Computed values

monoclinic Y₄GeBiSe₂ in P2/m, substitutional tin impurity at the bismuth site (SnBi), 1 out of 4 | PET-MAD-S 1.6 (machine-learned potential) | energy of substitution: 0.51 eV
trigonal niobium monosulfide in P3m1, substitutional hafnium impurity at the niobium site (HfNb), 1 out of 18 | HISS (remark: doubtful: the cell isn't fully relaxed) | D(E) averaged from about 0.4 eV below to about 0.4 eV above EF: 0.479 states/eV per atom
trigonal tantalum vanadium carbide Ta₅VC₃ in P3m1, neutral vanadium-on-tantalum antisite (site 3 of 5), 36-site supercell | r²SCAN+SOC | D(E) averaged from about 0.4 eV below to about 0.4 eV above EF: 0.307 states/eV per atom
orthorhombic Ca₂Ir₂Ga intermetallic in Immm, (100) surface, film 4.0 angstroms in thickness | PET-OMAD-S (machine-learned potential) | E_surf: 1.22 J/m²
monoclinic cadmium zinc sulfide Cd₂Zn₃S₅(010) slab in Cm, film 5.8 angstroms in thickness | DFT-PBEsol | E_vac − E_VBM: 5.94 eV
tetragonal scandium indium bismuth oxide ScInBiO₂ in I4mm | DFT (r2SCAN) | atomic volume: 18.3 Å³/atom
Mg3WN3 in Cmcm | r²SCAN+D3(BJ)-ATM+SOC | enthalpy of formation: -0.81 eV per atom
Ru in R-3m, (0001) surface, 17.1 Å film | r²SCAN+SOC (remark: doubtful: it includes the strain energy of another functional's geometry) | E_surf: 2.62 J/m²
monoclinic ZrTi₃Ge₃Si₅ in P2, substitutional aluminum impurity at the germanium site (AlGe) (next to 2 Ge, 7 Si, 3 Ti and 2 Zr), 1 out of 9 | hybrid DFT (HSE06) | D(E) averaged from about 0.4 eV below to about 0.4 eV above EF: 0.307 states/eV per atom
hexagonal indium aluminum oxide In₃AlO₆(112̄0) slab in P6̄m2, film 3.4 angstroms in thickness | hybrid DFT (HSE06) | E_surf: 0.83 J/m²
triclinic Fe₂Co₃Pd₃ intermetallic in P1̄ | HISS | net spin moment: 1.64 μ_B/atom
orthorhombic rubidium copper vanadium sulfide Rb₂CuVS₄ in Fddd | hybrid DFT (HSE06) | cell parameter a: 5.461 Å | lattice parameter b: 13.57 Å | cell length c: 23.79 Å | density: 3.115 g cm⁻³ | mean distance to the closest neighbouring atom: 2.483 Å | shortest interatomic distance: 2.149 Å; vs experimental value: a = 5.448, b = 13.31, c = 23.431 Å (293 K, diffraction, on the paper's own axes)
CdI2-type silicon disulfide in P3̄m1, two-dimensional crystal, thickness of 3 layers | HSE06+D3 | mean distance to the closest neighbouring atom: 2.288 Å | vertical distance between the top and bottom atoms: 14.61 Å | mean layer spacing: 6.003 Å
monoclinic Sn₂PtS₅Se in Cm, two-dimensional crystal, 1L nanosheet | revTPSS (remark: doubtful) | E_vac − E_VBM: 6.26 eV
La2IrAgZn in P-1, neutral Ag-on-Ir antisite, 30-atom cell, from the pure elements | hybrid DFT (HSE06) (remark: doubtful: it includes the strain energy of another functional's geometry) | E_f: 1.36 eV
tetragonal gallium aluminum antimonide Ga₄AlSb₅ in I4̄m2 | DFT-PBEsol | atomic volume: 28.7 Å³/atom
triclinic Ti₂V₈GeSi₅ in P1, neutral titanium vacancy defect (Va(Ti)), 32-site supercell | DFT-PBEsol (remark: doubtful: it relaxed to a cell whose proportions differ from the given one's by over 8%) | D(E) averaged from about 0.4 eV below to about 0.4 eV above EF: 0.796 states/eV per atom
tetragonal magnesium copper indium sulfide Mg₂CuInS₄ in I4̄2m | PBEsol+D3(BJ) | calculated direct band gap: 1.051 eV
tetragonal Y₂Au₃Zn₄Al intermetallic in P4̄m2, substitutional silver impurity at the zinc site (AgZn) (site 3 of 3), 1 out of 16 | hybrid DFT (HSE06) (remark: doubtful: it includes the strain energy of another functional's geometry) | energy of substitution: 0.50 eV
trigonal In₂GaP₂As in P3̄m1 | DFT-PBEsol | atomic volume: 19.7 Å³/atom
hexagonal LaPtPdIn intermetallic in P6₃mc | optB86b-vdW | D(E) averaged from about 0.2 eV below to about 0.2 eV above EF: 0.529 states/eV per atom
orthorhombic TiPt₄ intermetallic in Imma, (001) surface, film 14.0 angstroms in thickness | HISS (remark: doubtful: it includes the strain energy of another functional's geometry) | E_surf: 1.99 J/m²
MgMnVP2O8F2 in P-1, neutral P vacancy, 30-atom cell, from the pure elements | DFT-PBEsol | E_f: 6.66 eV
orthorhombic Mn₅Fe intermetallic in Cmmm | MEAM (force field) | bulk elastic modulus: 141 GPa
tetragonal Ba₂Pt₃AgSn₄ intermetallic in P4̄m2, neutral platinum vacancy defect (VPt) (5-fold site), 30 atoms per supercell, pure elements as reference | DFT (r2SCAN) | E_f: 2.14 eV
monoclinic NbMo₅ intermetallic in C2/m, (010) surface, film 8.9 angstroms in thickness | WC (remark: doubtful: it includes the strain energy of another functional's geometry) | E_surf: 3.11 J/m²
KBiO2 in C2/c, Si substituting for Bi, 1 in 8 | DFT-PBEsol (remark: doubtful: the moment doesn't fit the electron count, so bands are partly filled on this k-mesh) | total magnetic moment per cell: 0.672 μB | highest spin moment of any atom: 0.029 μB
hexagonal TiCoAl intermetallic in P6₃/mmc | EAM (force field) (remark: doubtful: it relaxed to a cell whose proportions differ from the given one's by over 8%; without LO-TO splitting) | ω_max(Γ): 319 1/cm
hexagonal RbBrF₂ in P6₃/mmc, substitutional tellurium impurity at the bromine site (TeBr), 1 out of 8 | hybrid DFT (HSE06) | calculated widest DOS gap near the Fermi level EF: 1.687 eV | total magnetic moment per cell: 1 μB | highest spin moment of any atom: 0.605 μB
Pt3Ni5 in P4/mmm, (110) surface, 7.5 Å film | DFT-PBEsol | calculated bandgap energy: 0.00 eV
G-phase MnAl₁₂, substitutional rhenium impurity at the manganese site (ReMn), 1 out of 4 | DFT (r2SCAN) | D(E) averaged from about 0.4 eV below to about 0.4 eV above EF: 0.267 states/eV per atom
trigonal tantalum tungsten molybdenum nitride TaW₃MoN₅ in P3m1, substitutional phosphorus impurity at the nitrogen site (PN) (site 1 of 5), 1 out of 20 | hybrid DFT (HSE06) | energy of substitution: 0.93 eV